GGA-PBEsol predicts that Fe3Ni (Immm) (at 8 GPa) has a net magnetization of 2.0 μ_B/atom.
LMBJ predicts that Ag2CdCl4 (C2/m) has a calculated minimum vertical band gap of 3.608 eV.
optPBE-vdW gives MnFe3In4 (P4/mmm) a net magnetization of 1.3 μ_B/atom.
mBJ gives CuPN2 (I-42d) (remark: doubtful) a harmonic mean of the directional hole effective masses of 3.123 m₀.
EAM (force field) gives Ag₅Au₃ (Amm2, No. 38) a lowest zone-centre optic mode frequency (negative when imaginary) of 57.82 cm⁻¹.
r²SCAN gives Co₅Ni₇ (C2/m, No. 12) (remark: doubtful: it includes the strain energy of another functional's geometry) a heat of formation of 0.0 eV atom⁻¹.
TASK predicts that CF₅NS₂ (P-1, No. 2) (+2% biaxial (100) strain at constant perpendicular cell length) has a calculated electronic band gap of 4.4 eV.
r²SCAN gives TaFeGa₅ (P4/mmm, No. 123) a V/N of 15 A^3/atom.
HSE predicts that Cr₃Te₂Se₂ (C2/m, No. 12) has a V/N of 23 A^3/atom.
PET-OMat-S (machine-learned potential) gives TaWMo₂Co₁₂ (P-6m2, No. 187) a G_Hill of 124.9 GPa, an E_VRH of 318.2 GPa, an elastic stiffness constant C11 of 416.7 GPa, an elastic stiffness constant C12 of 168.6 GPa, an elastic stiffness constant C13 of 124.5 GPa and an elastic stiffness constant C33 of 439.9 GPa.
PET-OMat-S (machine-learned potential) predicts that CrRh₂Pb (I4/mmm, No. 139) ((001)-plane biaxial strain: -1%) has a V/N of 16 A^3/atom.
MS-B86bl gives Hf₃ZrC₂Te₂ (P3m1, No. 156) a heat of formation of -0.9 eV atom⁻¹.
r²SCAN gives Mg₂Co₂Ga (Immm, No. 71) (in the Mg₂Pd₂Ga lattice) a net magnetization of 0.6 μ_B/atom.
MACE-MPA-0 (machine-learned potential) predicts that InBiS2 (R-3m) (remark: without LO-TO splitting) has a top zone-centre optical mode of 322 cm⁻¹.
HSE06+D3(BJ) gives C12H8O4S4 (C2221) a calculated electronic band gap of 2.5 eV.
r2SCAN+D3(BJ) predicts that Ag₂TeBr₆ (R-3, No. 148) (R3 configuration, 67% heteroatomic pairs) has a V/N of 29 A^3/atom.
GGA-PBEsol predicts that NbTaGe (I4/mmm, No. 139) has a density of electronic states g(E) within roughly 0.2 eV on either side of the Fermi level of 0.554 states/eV per atom.
MACE-MPA-0 (machine-learned potential) gives Y₄TiSb₅ (I4/m, No. 87) a heat of formation of -1.0 eV atom⁻¹.
GGA-PBEsol gives Cs₂NaTiCl₆ (Fm-3m, No. 225) a spin polarisation near the Fermi level of 100 % and a highest spin magnetic moment among all atomic sites of 0.836 μ_B.
DSH gives KSbF₄ (C2, No. 5) a calculated minimum vertical band gap of 8.087 eV.
GGA-PBEsol gives Sc₄MnPd₂Zn (R-3m, No. 166) a heat of formation of -0.5 eV atom⁻¹.
DFT-LDA predicts that chromium(IV) oxide (R3m, No. 160) has a V/N of 9 A^3/atom. As measured, CrO2 (P42/mnm) has a volume of 9.50 Å³/atom (diffraction).
GGA-PBEsol gives Ti3VS6 (R-3) a net magnetization of 0.2 μ_B/atom.
DFT-LDA gives Cs₂CdS₂ (Ibam, No. 72) a calculated minimum vertical band gap of 2.071 eV.